DFT results

compound  theory  K$_0$ [GPa]  shear elastic modulus [GPa]  tensile modulus [GPa]  observed
grossite monocalcium dialuminate  DFT (r2SCAN)  123  49  129  bulk modulus 123 GPa (single crystal, high-pressure synchrotron single-crystal X-ray diffraction)